Computed values

Q: What does DFT (r2SCAN) give for CaVAsO$_6$ (Cm, No. 8)?
A: The V/N is 14.3 Å³/atom.

Q: What does DFT-PBE give for B1 YTe?
A: The V/N is 29.3 Å³/atom.
Measurements on it find a volume of 28.57 Å³/atom (diffraction).